compound	symmetry	case	method	remark	result	experiment
SrAg4BaO4	C2, #5	using the SrAg4PbO4 cell parameters	DFT (PBEsol)	-	calculated E_gap 1.63 eV	-
Ag2CaH2Cl2	P4/mmm, #123	-	DFT-LDA	-	formation enthalpy -0.42 eV atom⁻¹	-
Mn6FeNi7	P4/mmm, #123	-	PW91	-	DOS near EF (about ±0.4 eV) 0.781 states/eV per atom; near-EF spin polarization -54.43 %; highest spin magnetic moment among all atomic sites 3.686 μB	-
Bi2Te2Se	-	atomically thin sheet, -2% in-plane biaxial strain	DFT (PBEsol)	-	electron affinity (EA) 4.26 eV	-
tin dioxide (SnO2)	Fd-3m, #227	-	rigid-ion Morse (force field)	-	cell volume per atom 29.0 Å^3/atom	SnO2 (P42/mnm): volume = 11.91 Å³/atom (diffraction)
VPtNi	Imm2	-	DFT (PBE)	-	cell volume per atom 13.2 Å^3/atom	-
SiGe9	Imm2, #44	-1% biaxial strain parallel to (100)	RPBE	-	calculated smallest valence-to-conduction band gap at the same k-point 0.545 eV	-
molybdenum diselenide (MoSe2)	-	atomically thin sheet	Stillinger-Weber (force field)	without LO-TO splitting	highest-frequency Γ mode without LO–TO splitting 403 cm⁻¹	-
lanthanum scandate (LaScO3)	P3m1, #156	-	WC	doubtful: it includes the strain energy of another functional's geometry	formation enthalpy -3.39 eV atom⁻¹	-
Ti5Se4	I4/m, #87	+1.5% biaxial strain parallel to (001)	r2SCAN+D3(BJ)-ATM	-	DOS near EF (about ±0.2 eV) 0.750 states/eV per atom	-
B2 BeNi	-	+0.8% biaxial strain parallel to (001)	PET-MAD-S 1.6 (machine-learned potential)	-	cell volume per atom 8.7 Å^3/atom	-
SnSi5	P3m1	+0.5% biaxial strain in the (0001) plane	DFT (PBE)	doubtful: the gap is so narrow that the bands may be crossed or inverted	calculated smallest valence-to-conduction band gap at the same k-point 0.307 eV	-
SnSiO4	P2_1, #4	shear strain of +0.75% between the [001] and [010] directions	optB86b-vdW	doubtful	hole effective mass mh* harmonically averaged over directions 5.023 m0	-
MoSeTe	P-6m2	+5.4% shear strain between [11-20] and [1-100]	GW (G₀W₀@PBE)	-	calculated E_gap 0.74 eV	-
zirconium nitride (ZrN)	P-6m2, #187	-	PET-OMat-S (machine-learned potential)	-	cell volume per atom 12.4 Å^3/atom	ZrN (Fm-3m): volume = 11.99 Å³/atom (diffraction)
In2GaAl3N6	P3m1, #156	at 5 gigapascals	DFT (PBE)	-	lattice constant a 3.247 Å; cell length c 16.01 Å; mass density 5.274 g/cm3; average nearest-neighbor distance ⟨dNN⟩ 1.931 Å; shortest bond length from Ga to its first coordination sphere 1.927 Å; largest Ga–ligand distance in the first coordination shell 1.978 Å	-
rocksalt scandium nitride	Fm-3m, #225	-	DFT-LDA	-	DOS near EF (about ±0.2 eV) 0.034 states/eV per atom; Voigt–Reuss–Hill shear modulus 176.6 GPa; VRH-averaged elastic modulus E 421.5 GPa; elastic modulus C11 466.9 GPa; elastic modulus C12 110.2 GPa; elastic modulus C44 175.5 GPa	-
In4P3N	P-43m, #215	-1.6% biaxial strain parallel to (001)	DFT (PBE)	-	cell volume per atom 23.2 Å^3/atom	-
FeCuO4	Amm2	-	DFT-LDA	-	DOS near EF (about ±0.2 eV) 0.846 states/eV per atom; near-EF spin polarization -20.58 %; highest spin magnetic moment among all atomic sites 1.365 μB	-
K3YMn2O6	Pnnm, #58	-	PBE+U	-	lattice constant a 7.145 Å; lattice constant b 10.91 Å; cell length c 6.006 Å	-
GeHf2O6	C222	+2% biaxial strain in the (100) plane, other dimensions held	r2SCAN meta-GGA	doubtful	hole effective mass mh* harmonically averaged over directions 2.801 m0	-
NaBa2Mn3O6	Fmmm, #69	-	PBE+U	-	formation enthalpy -2.19 eV atom⁻¹	-
Rb6BiAs	P4/mmm, #123	at 1.5 gigapascals	DFT (PBE)	doubtful: the gap is so narrow that the bands may be inverted	hole effective mass mh* harmonically averaged over directions 0.920 m0	-
TaPtS4	P2/m, #10	at 2 gigapascals	rSCAN	-	DOS near EF (about ±0.2 eV) 0.560 states/eV per atom	-